DFT results

| compound | symmetry | system | method | remark | net magnetic moment μ [μB per atom] | experiment |
|---|---|---|---|---|---|---|
| FeCoPtNi | Pmmm | - | MS2 | - | 1.47 | Fe0.25Co0.25Ni0.25Pt0.25 (alloy, Fm-3m): saturation moment per atom 1.456 μB (50 K, isothermal magnetization curve) |
| Zn2Ni5Fe3 | P4/mmm | -0.75% biaxial strain in the (001) plane | PBE | - | 1.01 | - |
| GaFe3 | Fm-3m | on the lattice of Fe3Si | RPBE | - | 1.46 | - |
| Fe4Mn | Fmmm | - | LDA | - | 1.82 | - |
| ReTiTe4 | P-6m2 | - | PBE | - | 0.04 | - |
| cubic FeLaO3 | - | at 7.5 GPa | PBE | doubtful | 0.53 | FeLaO3 (orthorhombic perovskite, Pnma) at ambient pressure: saturation moment per atom 0.0088 μB (single crystal, in a saturating field, weak ferromagnetic moment of canted antiferromagnet) |
| kagome FeGe | - | +3.6% shear strain between [0001] and [1-100] | PBEsol | - | 0.64 | unstrained FeGe (cubic B20, P213): saturation moment per atom 0.5 μB |
| Sn3VS7Se | P3m1 | +2% biaxial strain in the (0001) plane, other dimensions held | LDA | - | 0.09 | - |